Computed values

δ-WN (space group P-6m2) was studied in PBEsol, where its atomic volume equals 10 Å³ per atom. In the lab, WN (P-6m2) shows a volume of 10.23 Å³/atom (diffraction).

FeMn (space group Pm-3m) was studied in MS2 (remark: doubtful: the cells may differ in a second way, such as a distortion that only some of them made, so their differences needn't come from the stated change), where its DOS within ~0.2 eV of EF equals 1.806 states/eV per atom.

Within PBEsol, ilmenite-type MgSnO3 is found to have an atomic volume of 11 Å³ per atom.

Within HSE06@PBE, ferroelectric NaNO2(010) (slab thickness = 11.0 Å) is found to have a calculated band gap Eg of 4.0 eV. Experiment gives bulk NaNO2 (Imm2) an optical gap of 3.22 eV (77 K, optical absorption onset).

GaAlNP(11-20) (space group R3m) (slab thickness = 5.3 Å) was studied in MACE-MPA-0 (machine-learned potential), where its E_surf equals 0.7 J/m2.

Within SCAN, the (111) surface of atokite (Pd3Sn) (slab thickness = 13.8 Å) is found to have a vacuum work function of 4.9 eV.

Within PBEsol, a (110)-oriented film of InN (≈8 Å thick, In → Ga substitution at the outermost In sites) is found to have a vacuum work function of 5.2 eV.

Within MACE-MPA-0 (machine-learned potential), ordered Hf0.5Ti0.5N (space group Pmmn) is found to have a lowest Γ-point phonon frequency excluding acoustic modes (imaginary reported as negative) of 131.7 1/cm.

The (010) surface of Ge5STe4 (space group Cm) (8.1 Å film) was studied in PBE, where its valence band maximum below the vacuum level equals 4.6 eV.

Within LDA, B4 ZnO(10-10) (slab thickness = 5.7 Å) is found to have an electron affinity of 5.0 eV. Measurements on the (10-10) surface of ZnO (P63mc) find an electron affinity of 4.6 eV ((10-10) face).

ZrSnTe(100) (space group P4/nmm) (slab thickness = 8.2 Å) was studied in PBE, where its vacuum work function equals 4.3 eV.

Selenium substituting for phosphorus (Se_P) in Ga3PAs2 (space group P3m1) (biaxially strained by +0.5% in the (0001) plane ({111} in cubic notation), substituted fraction 1/4) was studied in PBE (remark: doubtful), where its ΔE_sub equals 0.3 eV.

Within LDA, gallium substituting for nickel (Ga_Ni) in PtNiAl2 (space group Pmn21) (25% Ga-doped) is found to have a DOS within ~0.4 eV of EF of 0.332 states/eV per atom.

Bi substituting for Ge (site 3 of 4) in SnSi3Ge4 (space group P3m1) (1 in 16) was studied in PBEsol, where its lattice constant a equals 4.055 Å, its lattice parameter c equals 13.29 Å, its mean distance between the dopant and its 4 nearest neighbours equals 2.690 Å and its volume change per atom equals 2.316 %.

Within LDA, the (100) surface of WTi5C6 (space group C2/m) (6.4 Å film) is found to have a mean NN distance of 2.094 Å, a slab thickness between the outermost nuclei of 4.333 Å and a separation of the closest pair of atoms of 2.050 Å.

GaAl2Bi3 (space group Imm2) was studied in r²SCAN, where its lattice constant a equals 4.520 Å, its unit-cell parameter b equals 13.50 Å, its lattice parameter c equals 6.331 Å, its density equals 6.453 g/cc, its mean NN distance equals 2.752 Å and its separation of the closest pair of atoms equals 2.750 Å.

Within PBEsol, α-quartz SiO2(0001) (space group P3221) (slab thickness = 5.5 Å) is found to have an electron affinity of 4.8 eV. As measured, SiO2 (phase not stated) has an electron affinity of 0.9 eV.

The (010) surface of Ge5Si (space group Imm2) (6.1 Å film, hydrogen-capped) was studied in MACE-MPA-0 (machine-learned potential), where its surface formation energy with respect to the bulk and H2 molecules equals 0.329 J/m2.

Within PBE, aluminum substituting for beryllium (Al_Be) in quartz-type BeF2 (space group P3121) (1 in every 9 substituted) is found to have a ΔE_sub of 2.4 eV.

Within PBE, Sb substituting for N in h-ScN (space group P63/mmc) (1 in 16) is found to have a calculated electronic gap between occupied and empty levels of 0.047 eV.

Within PBEsol, Nb2CN (space group P-3m1) is found to have a formation energy of -1.0 eV/atom.

C11b WSi2(001) (slab thickness = 7.8 Å) was studied in PBEsol, where its mean NN distance equals 2.551 Å, its slab thickness between the outermost nuclei equals 6.367 Å and its separation of the closest pair of atoms equals 2.550 Å.

alpha-Nb2C(100) (space group Pnma) (slab thickness = 21.7 Å) was studied in RPBE (remark: doubtful: it includes the strain energy of another functional's geometry), where its E_surf equals 2.8 J/m2.

Within HSE06@PBE, a sheet of BiSbSTe2 (space group R3m) (1 layer) (remark: doubtful) is found to have a valence band maximum below the vacuum level of 5.3 eV.

A sheet of Ge2P2Te (space group P-3m1) (2 layers) was studied in PBE+D3(BJ), where its vacuum work function equals 5.1 eV.

Within LDA, the neutral oxygen vacancy (V_O) (4-fold site) in monoclinic ZrO2 (space group P21/c) (in the oxygen-rich limit, using a cell of 24 atoms) (remark: doubtful: it includes the strain energy of another functional's geometry) is found to have an energy of formation of 6.7 eV.

AuBi2(111) (space group Fm-3m) (slab thickness = 12.3 Å) was studied in PW91, where its vacuum work function equals 4.1 eV.

Within PBE+D3(BJ), WSeS (space group C2/m) is found to have an atomic volume of 19 Å³ per atom.

Si substituting for Ga (next to 3 P and 1 Sb) in Ga2PSb (space group P3m1) (1 in 18) was studied in BLYP, where its DOS within ~0.4 eV of EF equals 0.151 states/eV per atom.

orthorhombic MgSiN2(010) (space group Pna21) (slab thickness = 9.7 Å) was studied in PBE, where its electron affinity equals 2.6 eV.

Within r²SCAN, a neutral lead-on-tellurium antisite defect (Pb_Te) in PbCdSeTe (space group R3m) (28 atoms per supercell) (remark: doubtful: the moment doesn't fit the electron count, so bands are partly filled on this k-mesh) is found to have a calculated electronic gap between occupied and empty levels of 0.000 eV.

Within r2SCAN+D3(BJ), ordered Ga0.8Al0.2Sb(11-20) (space group R3m) (slab thickness = 8.8 Å) is found to have a calculated Eg^dir of 1.185 eV. Experimentally, Ga0.8Al0.2Sb (alloy, F-43m) has a band gap of 0.94 eV (300 K, cast ingot, p-type 8.6e17 to 2.8e18 cm-3, optical).